Calculations on RuCoAl2 (I4/mmm) with PBEsol yield an electronic density of states near the Fermi level (within about 0.2 eV) of 0.513 states/eV per atom.

With rev-vdW-DF2, we obtain for GeSi2C2Sn (P3m1) an electronic density of states near the Fermi level (within about 0.2 eV) of 0.317 states/eV per atom.

With PBE0@PBE, we obtain for PtK2SeS (Pmmm, no. 47) (-2.4% equibiaxial strain in (001)) a theoretical bandgap of 2.77 eV.

Calculations on an isolated sheet of Bi4Se3S3 with PBEsol yield an ionization energy of 4.83 eV.

Calculations on cubic perovskite strontium hafnate with TASK yield a theoretical direct band gap of 5.440 eV. Measurements on SrHfO3 (Pnma) find a band gap of 6.1 eV (film, spectroscopic ellipsometry).

With PBEsol, we obtain for Ba2HfTiO6 (barium hafnium titanium oxide) (P4/mmm, no. 123) (under 8 GPa pressure) a theoretical bandgap of 1.96 eV. Measurements on BaHf0.5Ti0.5O3 (alloy, amorphous) find an optical gap of 4.6 eV (film, direct allowed transition fit, spectroscopic ellipsometry).

With PBE, we obtain for hafnium silicate (P2, no. 3) an average volume per atom of 18.5 Å³ per atom. In the lab, HfSiO4 (I41/amd) shows a volume of 10.73 Å³/atom (diffraction).

Calculations on TaMoCo6 (P-6m2) with r2SCAN yield a crystal density of 11.46 g cm⁻³, an average nearest-neighbor distance ⟨dNN⟩ of 2.459 Å, a lattice parameter a of 5.087 Å, a unit-cell edge length c of 4.077 Å and an average distance from the Mo site to its 12 nearest neighbors of 2.542 Å.

Calculations on the Al-Cu compound AlCu (P4/mmm, no. 123) (+2.25% equibiaxial strain in (001)) with PBE+D3 yield a theoretical bandgap of 0.00 eV. Experiment gives unstrained AlCu (C2/m) a band gap of 0 eV (metallic, no gap).

Calculations on TiHfBr5Cl3 (P1, no. 1) (+3% (001) biaxial strain, out-of-plane dimension fixed) with PBE+D3(BJ) yield an average nearest-neighbor distance ⟨dNN⟩ of 2.421 Å, a shortest Cl–neighbor distance in the first coordination shell of 2.191 Å and a longest Cl–X distance (X = first-shell neighbor) of 2.596 Å.

Calculations on perovskite-type Mn4C (Pm-3m) with r2SCAN yield a total magnetic moment per atom of 2.82 μB per atom.

Calculations on HfZr3O8 (hafnium zirconium oxide) (P-4m2, no. 115) (uniaxially strained by -3% along [001]) with RPBE yield a theoretical direct band gap of 3.947 eV.